Calculated properties

| crystal | symmetry | theory | result | expt. |
|---|---|---|---|---|
| CuTlSe2 | P-4m2 | rMS-RPBEl | ΔHf -0.14 eV atom⁻¹ | CuTlSe2 (I-42d): formation enthalpy -97.22 kJ/mol (298 K, EMF with liquid electrolyte) |
| cubic CaYRh₄ | No. 216 | PET-OMAD-S (machine-learned potential) | isotropic shear modulus μ (Hill approximation) 64.42 GPa; E_Hill 169.3 GPa; C11 219.2 GPa; C12 117.5 GPa; C44 75.48 GPa; frequency of the highest optical mode at Γ in the computed cell 270.3 cm^-1 | - |
| tetragonal TaMoRu₄Pt₂ | No. 139 | HSE06 hybrid DFT | C33 494.2 GPa; C44 265.6 GPa; Poisson's ratio (Voigt–Reuss–Hill average) 0.239; longitudinal acoustic velocity (polycrystalline average) 6.225 km s⁻¹; S-wave velocity of the polycrystalline material 3.645 km s⁻¹; θD^el 495.5 K | - |
| NdNi4In | F-43m | PBEsol+SOC | net magnetization 0.46 Bohr magnetons per atom | - |